Computed values

compound  space group  case  method  remark  result  measured
Cd1 Na2 Se4 Si1  I-4, tetragonal  -  HSEsol  -  calculated minimum direct band gap 2.966 eV  -
Al3 Ga2 N5  C2/m, monoclinic  -  DFT (r2SCAN)  -  calculated minimum direct band gap 3.443 eV  Al3 Ga2 N5 (alloy, P63mc): band gap = 5.0 eV (film, 10 K, band-edge photoluminescence peak)
In2 O3 Ti1  Pnma, orthorhombic  (100)-oriented surface, film thickness 17.9 Å  HLE17  -  calculated minimum direct band gap 1.497 eV  -
Ba1 Ca1 Si1  Pnma, orthorhombic  (100)-oriented surface, film thickness 4.2 Å  hybrid DFT (HSE06)  -  calculated minimum direct band gap 0.730 eV  -
Cu1 S2 Y1  P3m1, trigonal  (11-20)-oriented surface, film thickness 7.7 Å  GW (G0W0 from PBE)  -  calculated minimum direct band gap 3.072 eV  -
Br4 Ca1 K2  -  (100) surface slab, around 12 Å in thickness, indices relative to the ordered structure's axes, outermost Br exchanged for Cl  DFT (r2SCAN)  -  calculated minimum direct band gap 5.090 eV  -
As1 Ga1 In1 Sb1  Cm, monoclinic  (010)-oriented surface, film thickness 10.8 Å  sX-LDA  -  calculated minimum direct band gap 1.002 eV  -
Pd1 Rb2 S1 Se1  Imm2, orthorhombic  -  hybrid DFT (HSE06)  -  calculated minimum direct band gap 2.640 eV  -
Hg2 Se1 Te1  Pmn2<sub>1</sub>, orthorhombic  (110)-oriented surface, film thickness 12.0 Å  hybrid DFT (HSE06)  -  calculated minimum direct band gap 1.805 eV  -
Cl2 Cu1 Li4 N1  Immm, orthorhombic  (010)-oriented surface, film thickness 14.7 Å  DFT (r2SCAN)  doubtful: the gap is so narrow that the bands may be crossed or inverted  calculated minimum direct band gap 0.818 eV  -
Rb2LiAlH6  Fm-3m  -  TM  -  calculated minimum direct band gap 3.003 eV  -
ZrSnSe4  Cmc21  sheet, 1 layer  HSE06+D3(BJ)  -  calculated minimum direct band gap 1.551 eV  -
LaYO3  R-3  (0001) surface, 10.2 Å film  hybrid DFT (HSE06)  -  calculated minimum direct band gap 3.102 eV  -
Cs1 S2 Sc1  P6<sub>3</sub>/mmc, hexagonal  (11-20)-oriented surface, film thickness 9.6 Å  HISS  -  calculated minimum direct band gap 3.245 eV  -
Sb4 Se1 Te5  P2/m, monoclinic  two-dimensional structure, 1 ML  DFT (LDA)  -  calculated minimum direct band gap 0.888 eV  -
Cl6 Cu2 Sn1  R3, rhombohedral  -  DFT (LDA)  -  calculated minimum direct band gap 0.798 eV  -
Ca2 O8 Sn1 Ti2  C2/m, monoclinic  -  HSE12s  -  calculated minimum direct band gap 5.194 eV  -
Na2SrO2  P-3m1  -  hybrid DFT (HSE06)  -  calculated minimum direct band gap 4.261 eV  -
Cd2 Hg2 Mg1 Te5  Imm2, orthorhombic  -  HSE12s  -  calculated minimum direct band gap 1.134 eV  -
Se1 Te2  R3m, rhombohedral  two-dimensional structure, layer count 2  HSEsol  -  calculated minimum direct band gap 0.948 eV; hole effective mass m<sub>h</sub>* harmonically averaged over directions 0.748 m₀  -
Bi1 Te2  C2/m, monoclinic  -  HISS  -  calculated minimum direct band gap 0.890 eV; hole effective mass m<sub>h</sub>* harmonically averaged over directions 0.172 m₀  -
Ag1 As2  P2<sub>1</sub>/c, monoclinic  -  HISS+SOC  -  calculated minimum direct band gap 1.484 eV  -
F6 Na2 Th1  P321, trigonal  -  DFT (r2SCAN)  -  calculated minimum direct band gap 7.396 eV  -
Ag1 O4 V1 Zn1  I-4, tetragonal  (100)-oriented surface, film thickness 7.6 Å  hybrid DFT (HSE06)  -  calculated minimum direct band gap 3.947 eV  -